Calculated properties

## CsHgPb (I-4)
r2SCAN results
volume: 46 Å³/atom

## Na5GaSe4 (P21/m)
PBE results
volume: 26 Å³/atom

## NiCsI3 (Pm-3m, no. 221)
r2SCAN+U results
largest local moment: 1.50 Bohr magnetons
magnetization: 0.00 T
energy of the lowest non-ferromagnetic order relative to the ferromagnetic state: -164 meV per magnetic atom

## Rb4Sr(O2)3 (P3)
r2SCAN results
heat of formation: -1.3 eV atom⁻¹

## ZnCu6Pd (P4/mmm, no. 123)
r2SCAN results
G-modulus: 57 GPa
Young's modulus: 153 GPa

## Li2ScInBr6 (C2/m)
r2SCAN+rVV10 results
theoretical density: 4.09 g cm⁻³
formation energy with respect to competing phases: 38 meV/atom
E_coh per atom: 3.49 eV atom⁻¹

## CuNi2H4P2O10 (P21/c, no. 14)
r2SCAN results
largest local moment: 1.67 Bohr magnetons
magnetization: 0.00 T
energy of the lowest non-ferromagnetic order relative to the ferromagnetic state: -9 meV per magnetic atom

## Li2MnN2 (Ibam)
r2SCAN results
magnetization M: 0.0 Bohr magnetons per atom

## Sr3Mn2Sb2Te2 (P-3m1)
HSE06 results
calculated minimum direct band gap: 1.97 eV

## AuSrSb (P63/mmc, no. 194)
HSE06 results
volume: 28 Å³/atom
measured: volume = 27.40 Å³/atom (diffraction)

## Rb2MnI6 (I4/m)
r2SCAN+rVV10 results
largest local moment: 3.64 Bohr magnetons
magnetization: 0.10 T
absolute value of the spin polarization at EF: 34 %
energy of the lowest non-ferromagnetic order relative to the ferromagnetic state: 1 meV per magnetic atom

## GaLiO2 (I-42d, no. 122)
r2SCANh results
magnetization M: 0.0 Bohr magnetons per atom

## Ba2TmRuO6 (Fm-3m)
r2SCAN results
heat of formation: -2.8 eV atom⁻¹

## SnFr4Po2Se (Cmc21, no. 36)
HSE06 results
calculated energy band gap: 2.3 eV

## Cd2P6O17 (P21/c, no. 14)
r2SCAN+rVV10 results
volume: 14 Å³/atom
measured: volume = 14.00 Å³/atom (diffraction)

## CuLaCaSe2S (Cmcm, no. 63)
HSE06 results
calculated minimum direct band gap: 1.90 eV